At the r2SCAN level, SnSiGe2 in Pmc2_1, #26 shows a volume of 24.7 Å³ per atom.
When NbO2 (I41/a) is measured, the volume is 11.71 Å³/atom (diffraction). At the PBEsol level, NbO2 in C2/m, #12 shows a volume of 13.3 Å³ per atom.
According to r2SCAN, V3Fe in Pm-3n, #223 has a volume of 12.3 Å³ per atom.
At the PBEsol level, Mo2FeB2 in P4/mbm, #127 (biaxially strained by +1.6% in the (110) plane) shows a net magnetic moment of 0.36 μB per atom.
According to r2SCAN, NbMoSi in Pnma, #62 (at 15 GPa) has a lattice constant a of 6.690 Å, a lattice constant b of 3.304 Å, a lattice constant c of 7.925 Å, a density of 8.227 g/cm³, a mean distance to the nearest neighbour of 2.476 Å and a shortest distance from Mo to its first shell of neighbours of 2.428 Å.
At the PBEsol level, Na2TaVS4 in P-62m (remark: doubtful: two programs disagree under PBEsol) shows a median energy of the optical transitions of 2.922 eV.
At the r2SCAN level, RbCrVCl6 in P312, #149 shows a volume of 28.1 Å³ per atom.
At the r2SCAN level, Ta3WB3 in R3m (at 12 GPa) shows a density of states within about 0.2 eV of the Fermi level of 0.381 states/eV per atom.